1. TiLi in Pm-3m: PBEsol cell parameter a 3.139 Å, ρ 2.943 g cm⁻³, average nearest-neighbor distance ⟨dNN⟩ 2.718 Å, mean bond length at the Ti site for 8-fold coordination 2.718 Å
2. InGa4N5 in C2/m: PBEsol cell parameter a 5.277 Å, cell parameter along the b axis 3.048 Å, unit cell dimension c 12.61 Å, ρ 7.670 g cm⁻³, average nearest-neighbor distance ⟨dNN⟩ 2.140 Å, mean bond length at the Ga site for 6-fold coordination 2.130 Å
3. ordered ZnSn0.5Ge0.5O3 in #146: PBEsol cell parameter a 5.160 Å, unit cell dimension c 13.58 Å
4. germanium selenide, freestanding sheet: PBE cell parameter a 3.975 Å, average nearest-neighbor distance ⟨dNN⟩ 2.542 Å, height difference Δz between the highest and lowest atoms 2.590 Å, mean bond length at the Se site for 3-fold coordination 2.620 Å
5. CaBe2Ge2 in P4/nmm: LDA cell parameter a 3.943 Å, unit cell dimension c 9.659 Å, ρ 4.498 g cm⁻³, average nearest-neighbor distance ⟨dNN⟩ 2.439 Å, minimum nearest-neighbour distance 2.242 Å; vs experiment: a = 4.02, c = 9.92 Å (diffraction), density 4.21 g/cm³ (CaBe2Ge2 type, X-ray diffraction)
6. C54 titanium disilicide: PBE cell parameter a 4.807 Å, cell parameter along the b axis 8.269 Å, unit cell dimension c 8.557 Å, ρ 4.064 g cm⁻³, average nearest-neighbor distance ⟨dNN⟩ 2.541 Å, minimum nearest-neighbour distance 2.533 Å; vs experiment: a = 4.8, b = 8.27, c = 8.55 Å (quoted from Rosenkranz and Frommeyer, on the paper's own axes), density 4.08 g/cm³ (X-ray density, X-ray diffraction)
7. WMoO6 in P4mm: PBE cell parameter a 5.312 Å
8. μ-Ta6Fe7: PBEsol cell parameter a 4.798 Å, unit cell dimension c 26.44 Å, ρ 13.96 g cm⁻³, average nearest-neighbor distance ⟨dNN⟩ 2.541 Å, mean bond length at the Ta site for 14-fold coordination 2.845 Å; vs experiment: a = 4.911, c = 26.98 Å (Fe7W6 type, X-ray diffraction)
9. CoCrSi2 in P21: PBEsol cell parameter a 4.512 Å, cell parameter along the b axis 4.404 Å, unit cell dimension c 4.519 Å, ρ 6.180 g cm⁻³, average nearest-neighbor distance ⟨dNN⟩ 2.286 Å, lattice angle β of the conventional cell 90.29 degrees
10. strontium nitride bromide in #166, O-for-N substitution, 1 in 7: r2SCAN cell parameter a 3.927 Å, unit cell dimension c 21.87 Å, average bond length at the dopant site (6 nearest neighbors) 2.662 Å, ΔV/V (per-atom volumes) -1.108 %
11. Cd4Zn2S3Se3 in #156, I-for-S substitution (site 2 of 3), 1 in 9: r2SCAN cell parameter a 4.168 Å, unit cell dimension c 20.70 Å, average bond length at the dopant site (4 nearest neighbors) 3.016 Å, ΔV/V (per-atom volumes) 3.430 %
12. Pb4C3Ge in P-4m2, B substituting for C (site 1 of 2), 8.33% B: r2SCAN cell parameter a 3.871 Å, unit cell dimension c 11.64 Å, average bond length at the dopant site (4 nearest neighbors) 2.340 Å, ΔV/V (per-atom volumes) -0.098 %